First-principles data

## tetragonal Ti8Ni2CuAg [I4/mmm]
r2SCAN+rVV10 results
volume: 15.2 Å³/atom

## trigonal Rb2MgFeH6 [P-3m1]
AM05 results
volume: 15.2 Å³/atom

## rhombohedral BiGaO3 [R-3]
DFT (PBEsol) results
remark: doubtful: it relaxed to a cell whose proportions differ from the given one's by over 8%
volume: 14.6 Å³/atom

## U2Ni3Al [P63/mmc]
SevenNet-0 (machine-learned potential) results
volume: 15.3 Å³/atom

## rhombohedral Sr2Ca2MgIn3 [R3m]
hybrid DFT (HSE06) results
volume: 31.7 Å³/atom

## Lu2S2Te [Immm]
hybrid DFT (HSE06) results
volume: 28.5 Å³/atom

## orthorhombic ZrCoSi [Pnma]
r2SCAN+rVV10 results
volume: 14.5 Å³/atom

## tetragonal AuCu [I41/amd]
DFT (r2SCAN) results
volume: 14.6 Å³/atom
experimental value: AuCu (P4/mmm): volume = 14.39 Å³/atom (diffraction)

## Sn2GeSi3N8 [Cc]
MACE-MPA-0 (machine-learned potential) results
volume: 13.0 Å³/atom

## orthorhombic ZrSc2Pt3Zn3 [Amm2]
hybrid DFT (HSE06) results
volume: 17.4 Å³/atom

## monoclinic HfZr2Se3TeS2 [Cm]
r2SCAN+D3(BJ) results
volume: 25.6 Å³/atom

## diaspore-type HGaO2
DFT (PBEsol) results
volume: 8.2 Å³/atom
experimental value: volume = 8.21 Å³/atom (303 K, diffraction)

## orthorhombic Al4GaSb3Se3 [Pmm2]
PET-OMat-S (machine-learned potential) results
volume: 29.2 Å³/atom

## monoclinic HfZr2N [C2/m]
SevenNet-l3i5 (machine-learned potential) results
volume: 18.1 Å³/atom

## orthorhombic Hf4Zr2FeAs2 [Amm2]
mBEEF results
volume: 18.3 Å³/atom

## orthorhombic Ba3CaCo2Na2N2 [Fmmm]
hybrid DFT (HSE06) results
volume: 23.7 Å³/atom

## monoclinic Hf3TiS4Se4 [Pm]
SevenNet-0+D3(BJ) (machine-learned potential) results
volume: 21.8 Å³/atom

## tetragonal VO [P4/nmm]
DFT (r2SCAN) results
volume: 8.8 Å³/atom
experimental value: VO (Fm-3m): volume = 8.74 Å³/atom (diffraction)

## BiSbSSe2 [P2/m]
r2SCAN+D3(BJ)-ATM+SOC results
volume: 27.1 Å³/atom

## Sr5CaZn4 [P4/mmm]
DFT (LDA) results
volume: 29.4 Å³/atom

## tetragonal InGa2Al2N5 [I4mm]
hybrid DFT (HSE06) results
volume: 9.7 Å³/atom

## Fe5Ni [C2/m]
EAM (force field) results
remark: not the ground state
volume: 11.2 Å³/atom

## Hf6Zr2N [Fm-3m]
MACE-MPA-0 (machine-learned potential) results
volume: 20.3 Å³/atom

## orthorhombic Mg2Ag2BiSb [Imma]
DFT (PBEsol) results
volume: 22.4 Å³/atom

## tetragonal BaAuSn3 [I4mm]
DFT (PBEsol) results
volume: 27.8 Å³/atom
experimental value: volume = 27.75 Å³/atom (293 K, diffraction)

## PbSnSe2 [Cmmm]
DFT (r2SCAN) results
volume: 28.4 Å³/atom

## monoclinic Sr2CaCu3O6 [C2/m]
GAM results
volume: 13.6 Å³/atom

## monoclinic Sr2Sn2ZnCdSb4 [Cm]
PET-OMat-S (machine-learned potential) results
volume: 30.8 Å³/atom

## orthorhombic Al5AsTe2Se2 [Immm]
hybrid DFT (HSE06) results
volume: 21.5 Å³/atom

## orthorhombic MgHg4SeTe4 [Imm2]
PET-MAD-S 1.6 (machine-learned potential) results
volume: 33.8 Å³/atom

## Cs2SnZn2Te4 [C2/m]
DFT (PBEsol) results
volume: 34.6 Å³/atom

## K2PdSe2 [Cmc21]
hybrid DFT (HSE06) results
volume: 28.2 Å³/atom